Simulation summary

r2SCAN predicts that K2BrI in P4/mmm has a calculated bandgap energy of 3.8 eV.
PBE predicts that the (100) surface of NbTiO4 in Cmmm (10.0 Å film) has a surface energy of 0.8 J m⁻².
LDA gives a sheet of β-gallium(II) sulfide (number of layers: 2) a harmonic average of the effective mass of holes over crystal directions of 3.358 m_0.
LDA predicts that a neutral V_S center in hexagonal niobium disulfide in P63/mmc (supercell of 24 atoms, under sulfur-rich conditions) (remark: doubtful: it includes the strain energy of another functional's geometry) has a formation energy of 2.6 eV.
PBEsol predicts that the tetragonal rutile vanadium dioxide(100) surface (film thickness 6.8 Å) has a net magnetic moment μ of 0.3 Bohr magnetons per atom.
PBE gives a neutral V_Zn center (site 1 of 2) in 4H-zinc sulfide in P63mc (32-atom supercell) (remark: doubtful: the moment doesn't fit the electron count, so bands are partly filled on this k-mesh) a M_tot per cell of 0.732 μB and a maximum spin magnetic moment on a single atom of 0.088 μB.
rev-vdW-DF2 gives a sheet of SnGeSe2 in Pmc21 (2 layers) a cleavage energy of 0.5 J m⁻².
r2SCAN gives a (001) film of Au2Sc (roughly 13 angstroms thick) a density of states N(E) averaged over approximately EF ± 0.2 eV of 0.625 states/eV per atom.
PBE predicts that a neutral V_In center in CuPt-ordered AlInP2 (28 atoms per supercell, pure elements as reference) has a formation energy of 3.9 eV.
PBE+D3(BJ) gives a sheet of monoclinic HgCd3Cl5Br3 in Cm (number of layers: 2) a mean nearest-neighbour distance of 2.699 Å, a thickness between the outermost atoms of 9.366 Å and a mean interlayer spacing ⟨d⟩ of 6.084 Å.
PET-MAD-S 1.6 (machine-learned potential) predicts that Pb substituting for Ti (site 2 of 2) in HfTi2TaSi8 in Pm (1 in 4) has a substitution energy E_sub of 6.1 eV.
r2SCAN predicts that tetragonal TiHfSrBaO6 in P4/nmm has a calculated bandgap energy of 2.2 eV.
LDA predicts that a sheet of monoclinic Sn2TiSe6 in C2/m (1 monolayer) has a work function φ of 5.8 eV.
PBE predicts that the tetragonal MnMgGe(100) surface in P4/nmm (film thickness 7.8 Å) has a work function φ of 4.2 eV.
PBE+SOC predicts that the trigonal tellurium(0001) surface (film thickness 6.0 Å) (remark: doubtful: it includes the strain energy of another functional's geometry) has a surface energy of 0.2 J m⁻².
PBEsol predicts that an Al_Cd center in rhombohedral HgCdSTe in R3m (substitution level 1/7) (remark: doubtful) has a substitution energy E_sub of -0.4 eV.
HSE03 predicts that a neutral Al-on-As antisite (site 3 of 7) in Ga4Al3As7 in Cm (42-atom cell) (remark: doubtful) has a M_tot per cell of 2 μB.
AM05 gives a neutral Ni_Sn center (11-fold site) in hexagonal Sn4Ni7 in P-6m2 (33-atom supercell) a density of states N(E) averaged over approximately EF ± 0.4 eV of 0.754 states/eV per atom and an electron spin polarization in an energy window around EF of -1.04 %.
PBE0@PBE predicts that the orthorhombic ZnMgO2(100) surface in Pmn21 (film thickness 6.6 Å) has a calculated bandgap energy of 4.7 eV. As measured, Mg0.5Zn0.5O (alloy) has a band gap of 4.5 eV (film, metastable solid solution).
LDA gives the (010) surface of NaBS2 in P21/c (8.2 Å film) an ionization energy of 5.1 eV.
LDA predicts that the (10-10) surface of wurtzite CdTe in P63mc (11.9 Å film) has a calculated bandgap energy of 1.2 eV. When CdTe (P63mc) is measured, the band gap is 1.47 eV (film, UV-Vis absorption).
PBEsol predicts that the rhombohedral ZnMg3Se4(11-20) surface in R-3m (film thickness 3.8 Å) has a surface energy of 0.3 J m⁻².
PBEsol predicts that a (110) film of cesium hexachlorotungstate(IV) (roughly 7 angstroms thick) has a work function φ of 4.2 eV.
PBE predicts that orthorhombic TiZrSi2 in Pmn21 has an average volume per atom of 16 Å³ per atom.
HSE06@PBE gives the (11-20) surface of CaMgS2 in R-3m (5.7 Å film) a calculated bandgap energy of 2.5 eV.
r²SCAN+rVV10 predicts that the orthorhombic RuMnP2(010) surface in Pmc21 (film thickness 12.2 Å) (remark: doubtful: it includes the strain energy of another functional's geometry) has a surface energy of 2.7 J m⁻².
HSE06@PBE gives the alpha-cristobalite germanium dioxide(001) surface (film thickness 12.6 Å) a calculated bandgap energy of 4.1 eV. As measured, bulk GeO2 (rutile, P42/mnm) has a band gap of 4.6 eV.
PBE gives LiCu3In2 in P-3m1 a density of states N(E) averaged over approximately EF ± 0.4 eV of 0.375 states/eV per atom.
PBEsol gives the hexagonal TaBaS3(10-10) surface in P63/mmc (film thickness 5.9 Å) (remark: doubtful) a density of states N(E) averaged over approximately EF ± 0.2 eV of 0.338 states/eV per atom.
GFN1-xTB (tight binding) predicts that NaLiTi4O8 in F-43m has an average volume per atom of 9 Å³ per atom.
HSE06 gives the monoclinic InAl5P6(010) surface in Cm (film thickness 11.7 Å) a calculated bandgap energy of 1.9 eV.
PBEsol gives Co substituting for Ni (next to 4 Ga and 8 Ni) in Ni6GaSi in P4/mmm (1 in 24) a lattice constant a of 3.495 Å, a c lattice constant of 6.997 Å, an average distance from the dopant site to its 12 nearest neighbors of 2.498 Å and a lattice volume change on a per-atom basis of 0.043 %.